Calculated properties

BEEF-vdW run on MgNi2Pd2Ag4 [Immm] finished: volume = 16.1 Å^3/atom
hybrid DFT (HSE06) run on ordered In0.4Ga0.6P0.8As0.2 [Imm2] finished: calculated lowest direct bandgap = 1.772 eV
PET-MAD-S 1.6 (machine-learned potential) run on intermetallic Ta2WRu9 [P4/mmm], neutral W-on-Ru antisite defect (W_Ru) (site 1 of 4), 48-atom cell, chemical potentials of the pure elements finished: formation enthalpy = 0.41 eV
DFT (PBEsol) run on cesium calcium iodide Cs2CaI4 [I4/mmm], (100)-oriented surface, 12.1 Å thick layer finished: E_vac − E_VBM = 5.57 eV
PET-OMat-S (machine-learned potential) run on Ca3Au6Si2Ge4 [Fmm2] finished: polycrystalline shear wave velocity = 1.347 km s⁻¹, Debye temperature from elastic wave velocities = 165.6 K
optB88-vdW run on ordered Hf0.125Zr0.875Si [Cm] (remark: doubtful: it includes the strain energy of another functional's geometry) finished: formation energy per atom = -0.86 eV atom⁻¹
DFT (r2SCAN) run on iridium nickel silicide IrNi3Si4 [R3], neutral vacant Ni site (Va_Ni), 32-site supercell finished: mean density of states in a window of roughly ±0.4 eV centred on E_F = 0.282 states/eV per atom
hybrid DFT (HSE06) run on intermetallic FeCo2Ni2 [I4mm], substitutional Au on the Ni site (Au_Ni) (next to 4 Fe and 8 Ni), 25% Au-doped (remark: doubtful: the cell isn't fully relaxed) finished: mean density of states in a window of roughly ±0.4 eV centred on E_F = 0.369 states/eV per atom, degree of spin polarisation around E_F = -40.32 %, total spin magnetic moment of the cell = 16.76 μ_B, largest on-site spin moment = 3.390 μ_B
hybrid DFT (HSE06) run on BaPdI4O12 [P1] finished: a = 5.964 Å, lattice parameter b = 7.444 Å, cell length c = 8.154 Å
DFT (PBEsol) run on Be2CuGaTe4 [I-42m], I substituting for Te, 1 in 16 finished: substitutional energy = 0.99 eV
hybrid DFT (HSE06) run on copper aluminum diselenide (CuAlSe2) [P4_2/m], (101)-oriented surface, 8.3 Å thick layer finished: calculated band gap = 3.42 eV [expt.: bulk CuAlSe2 (I-42d): band gap = 2.67 eV (295 K)]
hybrid DFT (HSE06) run on Sc5Ir4In [P4/mmm], (110) surface, 8.8 Å film finished: calculated band gap = 0.00 eV
r2SCAN+SOC run on CaMgIn [P4/nmm], (100) surface, 13.4 Å film (remark: doubtful: it includes the strain energy of another functional's geometry) finished: surface energy γ = 0.79 J/m²
DFT (PBEsol) run on Be8PO7 [Cm], widely separated impurity pair finished: total spin magnetic moment of the cell = 0.001 μ_B, largest on-site spin moment = 0.153 μ_B
r2SCAN+rVV10 run on tantalum chromium selenide Ta3CrSe8 [P-6m2], substitutional Sb on the Ta site (Sb_Ta) (site 2 of 2), 1 of 9 replaced (remark: not the ground state; doubtful) finished: total spin magnetic moment of the cell = 11.6 μ_B
hybrid DFT (HSE06) run on intermetallic Ti2Ir3Sn2 [R3m], (11-20)-oriented surface, 4.4 Å thick layer finished: calculated band gap = 0.00 eV
hybrid DFT (HSE06) run on intermetallic Sc3Ga [P6_3/mmc], (0001)-oriented surface, 9.8 Å thick layer (remark: doubtful: it includes the strain energy of another functional's geometry) finished: surface energy γ = 1.23 J/m²
DFT (LDA) run on niobium nickel antimonide Nb3Ni5Sb5 [C2], substitutional Mo on the Nb site (Mo_Nb) (site 1 of 2), 1 of 6 replaced finished: calculated largest energy gap near the Fermi level = 0.394 eV, calculated highest occupied to lowest unoccupied eigenvalue gap = 0.000 eV
DFT (r2SCAN) run on intermetallic Co3Pt [I4/mmm], (100)-oriented surface, 9.0 Å thick layer finished: workfunction = 4.64 eV
DFT (r2SCAN) run on Y3Zn [Cmmm] finished: mean density of states in a window of roughly ±0.4 eV centred on E_F = 1.211 states/eV per atom, G_H = 26.56 GPa, isotropic Young's modulus in the Voigt–Reuss–Hill (VRH) scheme = 66.70 GPa, Voigt-Reuss-Hill Poisson ratio ν_VRH = 0.256, v_L (polycrystal) = 4.071 km s⁻¹, polycrystalline shear wave velocity = 2.333 km s⁻¹
DFT (PBEsol) run on intermetallic Sc4PdGa3 [P4/mmm], neutral Sc-on-Ga antisite defect (Sc_Ga) (site 2 of 2), 32-site supercell finished: mean density of states in a window of roughly ±0.4 eV centred on E_F = 0.745 states/eV per atom
hybrid DFT (HSE06) run on yttrium nickelate (YNiO3) [Pnma], (100)-oriented surface, 5.5 Å thick layer finished: net magnetic moment μ = 0.20 μB per atom
DFT (PBEsol) run on hafnium tantalum molybdenum carbide HfTa2MoC4 [C2/m], (010)-oriented surface, 4.7 Å thick layer finished: surface energy γ = 3.55 J/m²
DFT (LDA) run on Pb2ClF5 [I4mm] finished: average electron effective mass = 0.49 m_0
DFT (LDA) run on intermetallic Ca4Mg5Sc [P4/mmm], (110)-oriented surface, 8.0 Å thick layer finished: mean density of states in a window of roughly ±0.2 eV centred on E_F = 1.089 states/eV per atom
PET-MAD-S 1.6 (machine-learned potential) run on intermetallic LaTa2Ir2 [I4/mmm], neutral Ir-on-Ta antisite defect (Ir_Ta), 25-atom cell, chemical potentials of the pure elements finished: formation enthalpy = -0.51 eV
DFT (PBEsol) run on potassium thallium chloride KTlCl4 [I4_1/a] finished: formation energy per atom = -1.17 eV atom⁻¹
hybrid DFT (HSE06) run on Cs2NaFeCl6 double perovskite [Fm-3m] finished: net magnetic moment μ = 0.50 μB per atom
DFT (LDA) run on intermetallic Pt3Ni2Au [P4/mmm], (110)-oriented surface, 7.7 Å thick layer finished: mean density of states in a window of roughly ±0.2 eV centred on E_F = 1.508 states/eV per atom, degree of spin polarisation around E_F = -49.21 %, largest on-site spin moment = 0.761 μ_B
hybrid DFT (HSE06) run on thortveitite-type indium germanate, substitutional As on the In site (As_In), 1 of 6 replaced finished: a = 6.696 Å, lattice parameter b = 8.870 Å, cell length c = 4.892 Å, ⟨d_NN⟩ (dopant site, 6-fold coordination) = 2.181 Å, change in average atomic volume = -0.321 %
hybrid DFT (HSE06) run on ytterbium platinum boride YbPt2B [P6_222] finished: mean density of states in a window of roughly ±0.4 eV centred on E_F = 0.731 states/eV per atom
DFT (PBEsol) run on iron cobalt silicide Fe5Co6Si [Immm], (001)-oriented surface, 17.7 Å thick layer finished: workfunction = 5.04 eV